Computed values

[PET-MAD-S 1.6 (machine-learned potential)] Al2AsSb (space group R3m): elastic tensor component C44 = 29.55 GPa
[SevenNet-l3i5 (machine-learned potential)] Fe5Pd (space group P-6m2, #187): elastic tensor component C44 = 49.37 GPa
[PET-OMAD-S (machine-learned potential)] CdBi2S4 (space group I-42d, #122): elastic tensor component C44 = 18.16 GPa, polycrystalline Poisson's ratio ν (Hill average) = 0.324, aggregate compressional wave velocity VP = 3.543 km s⁻¹, vt (polycrystal) = 1.810 km s⁻¹, ΘD (elastic) = 204.5 K
[PET-MAD-S 1.6 (machine-learned potential)] MoWS6 (space group P4mm, #99) (remark: doubtful: it relaxed to a cell whose proportions differ from the given one's by over 8%): elastic tensor component C44 = 9.55 GPa, polycrystalline Poisson's ratio ν (Hill average) = 0.273, aggregate compressional wave velocity VP = 4.667 km s⁻¹, vt (polycrystal) = 2.609 km s⁻¹, ΘD (elastic) = 284.4 K
[MACE-MPA-0 (machine-learned potential)] HfNiSi4 (space group R-3m): elastic tensor component C44 = 77.27 GPa
[DFT (r2SCAN)] fcc Ir (space group Fm-3m): elastic tensor component C44 = 277.0 GPa, polycrystalline Poisson's ratio ν (Hill average) = 0.239, aggregate compressional wave velocity VP = 5.591 km s⁻¹, vt (polycrystal) = 3.276 km s⁻¹, ΘD (elastic) = 445.5 K; vs observed: C44 270 GPa (0 K), Poisson's ratio 0.26, longitudinal speed of sound 5380 m/s (fcc, 293 K), transverse speed of sound 3.145 km/s (298 K, quasi-isotropic), Debye temperature 420 K (low-temperature value)
[PET-OMat-S (machine-learned potential)] NbTaAl10 (space group P312): elastic tensor component C44 = 92.38 GPa
[DFT (PBEsol)] β-Pd3Mg (space group Pm-3m, #221): elastic tensor component C44 = 75.55 GPa, polycrystalline Poisson's ratio ν (Hill average) = 0.357, aggregate compressional wave velocity VP = 4.750 km s⁻¹, vt (polycrystal) = 2.240 km s⁻¹, ΘD (elastic) = 305.1 K
[SevenNet-0 (machine-learned potential)] Cd2Li2NP (space group R3m, #160): elastic tensor component C44 = 27.45 GPa
[PET-MAD-S 1.6 (machine-learned potential)] SnGeSeTe (space group P4/mmm, #123): elastic tensor component C44 = 16.18 GPa, polycrystalline Poisson's ratio ν (Hill average) = 0.246, aggregate compressional wave velocity VP = 3.740 km s⁻¹, vt (polycrystal) = 2.171 km s⁻¹, ΘD (elastic) = 238.2 K
[DFT (PBEsol)] GaIn2As3 (space group P3m1, #156): elastic tensor component C44 = 26.50 GPa, polycrystalline Poisson's ratio ν (Hill average) = 0.283, empirically predicted hardness HV = 4.498 GPa, aggregate compressional wave velocity VP = 4.227 km s⁻¹, vt (polycrystal) = 2.326 km s⁻¹, ΘD (elastic) = 259.4 K
[DFT (r2SCAN)] C15 TiBe2, at 9 GPa: elastic tensor component C44 = 143.1 GPa, maximum local spin moment = 0.835 Bohr magnetons
[DFT (PBEsol)] half-Heusler FeVSb, on the lattice of NbFeSb: elastic tensor component C44 = 31.09 GPa, maximum local spin moment = 0.000 Bohr magnetons, polycrystalline Poisson's ratio ν (Hill average) = 0.328
[PET-MAD-S 1.6 (machine-learned potential)] NaAgSe (space group P4/nmm): elastic tensor component C44 = 16.99 GPa, polycrystalline Poisson's ratio ν (Hill average) = 0.305, aggregate compressional wave velocity VP = 3.366 km s⁻¹, vt (polycrystal) = 1.782 km s⁻¹, ΘD (elastic) = 211.8 K
[PET-OMat-S (machine-learned potential)] Cu2Ni2Co (space group R3m, #160): elastic tensor component C44 = 62.34 GPa, polycrystalline Poisson's ratio ν (Hill average) = 0.312, aggregate compressional wave velocity VP = 5.570 km s⁻¹, vt (polycrystal) = 2.911 km s⁻¹, ΘD (elastic) = 434.1 K
[MACE-MPA-0 (machine-learned potential)] In4P2AsSb (space group R3m, #160): elastic tensor component C44 = 17.56 GPa, polycrystalline Poisson's ratio ν (Hill average) = 0.330, empirically predicted hardness HV = 3.097 GPa, aggregate compressional wave velocity VP = 4.002 km s⁻¹, vt (polycrystal) = 2.018 km s⁻¹, ΘD (elastic) = 217.8 K
[PET-MAD-S 1.6 (machine-learned potential)] PdPt4 (space group R-3m, #166): elastic tensor component C44 = 21.51 GPa
[MACE-MPA-0+D3(BJ) (machine-learned potential)] ZnCd4Se4Te (space group R3m, #160): elastic tensor component C44 = 10.37 GPa, polycrystalline Poisson's ratio ν (Hill average) = 0.374, aggregate compressional wave velocity VP = 3.325 km s⁻¹, vt (polycrystal) = 1.491 km s⁻¹, ΘD (elastic) = 163.4 K
[BLYP] Ga3Mg (space group Pm-3m, #221): elastic tensor component C44 = 2.33 GPa, polycrystalline Poisson's ratio ν (Hill average) = 0.445, aggregate compressional wave velocity VP = 2.841 km s⁻¹, vt (polycrystal) = 0.897 km s⁻¹, ΘD (elastic) = 110.6 K
[PET-MAD-S 1.6 (machine-learned potential)] TiWCGe (space group R3m, #160): elastic tensor component C44 = 80.88 GPa, polycrystalline Poisson's ratio ν (Hill average) = 0.272, aggregate compressional wave velocity VP = 5.049 km s⁻¹, vt (polycrystal) = 2.824 km s⁻¹, ΘD (elastic) = 394.4 K
[PET-OMat-S (machine-learned potential)] VGaC2 (space group R3m, #160): elastic tensor component C44 = 37.50 GPa, polycrystalline Poisson's ratio ν (Hill average) = 0.356, aggregate compressional wave velocity VP = 6.715 km s⁻¹, vt (polycrystal) = 3.177 km s⁻¹, ΘD (elastic) = 461.6 K
[PBE+D3(BJ)] rhombohedral Sb2Se3 (space group R-3m, #166): elastic tensor component C44 = 31.18 GPa
[PET-OMAD-S (machine-learned potential)] Ge4S3Te (space group R-3m): elastic tensor component C44 = 58.22 GPa, polycrystalline Poisson's ratio ν (Hill average) = 0.270, aggregate compressional wave velocity VP = 4.656 km s⁻¹, vt (polycrystal) = 2.615 km s⁻¹, ΘD (elastic) = 316.0 K
[PET-OMat-S (machine-learned potential)] CoRhAl2 (space group P4/mmm): elastic tensor component C44 = 118.2 GPa
[SevenNet-0+D3(BJ) (machine-learned potential)] Bi5SbSe6 (space group P3m1, #156): elastic tensor component C44 = 17.77 GPa, polycrystalline Poisson's ratio ν (Hill average) = 0.364
[PET-OMAD-S (machine-learned potential)] AlHf4C3 (space group P6_3/mmc, #194): elastic tensor component C44 = 114.6 GPa
[MACE-MPA-0+D3(BJ) (machine-learned potential)] Ga4Te2SeS (space group P3m1, #156): elastic tensor component C44 = 13.19 GPa, polycrystalline Poisson's ratio ν (Hill average) = 0.249
[MACE-MPA-0 (machine-learned potential)] TaLi2SbO6 (space group R3, #146): elastic tensor component C44 = 109.5 GPa, polycrystalline Poisson's ratio ν (Hill average) = 0.199, aggregate compressional wave velocity VP = 6.252 km s⁻¹, vt (polycrystal) = 3.834 km s⁻¹, ΘD (elastic) = 569.3 K
[PET-OMat-S (machine-learned potential)] TaNbRu6 (space group P4/mmm): elastic tensor component C44 = 154.4 GPa, polycrystalline Poisson's ratio ν (Hill average) = 0.303, aggregate compressional wave velocity VP = 5.739 km s⁻¹, vt (polycrystal) = 3.050 km s⁻¹, ΘD (elastic) = 413.2 K
[SevenNet-l3i5 (machine-learned potential)] BiNbLi2O6 (space group R3, #146): elastic tensor component C44 = 8.33 GPa, polycrystalline Poisson's ratio ν (Hill average) = 0.370, aggregate compressional wave velocity VP = 4.112 km s⁻¹, vt (polycrystal) = 1.865 km s⁻¹, ΘD (elastic) = 270.6 K
[MACE-MPA-0 (machine-learned potential)] AlCu2Ti (space group P4/mmm, #123) (remark: doubtful: it relaxed to a cell whose proportions differ from the given one's by over 8%): elastic tensor component C44 = 74.44 GPa, polycrystalline Poisson's ratio ν (Hill average) = 0.296, aggregate compressional wave velocity VP = 5.693 km s⁻¹, vt (polycrystal) = 3.066 km s⁻¹, ΘD (elastic) = 421.6 K
[EAM (force field)] NiPtFe2 (space group R-3m, #166): elastic tensor component C44 = 39.42 GPa, polycrystalline Poisson's ratio ν (Hill average) = 0.377, aggregate compressional wave velocity VP = 4.124 km s⁻¹, vt (polycrystal) = 1.834 km s⁻¹, ΘD (elastic) = 269.4 K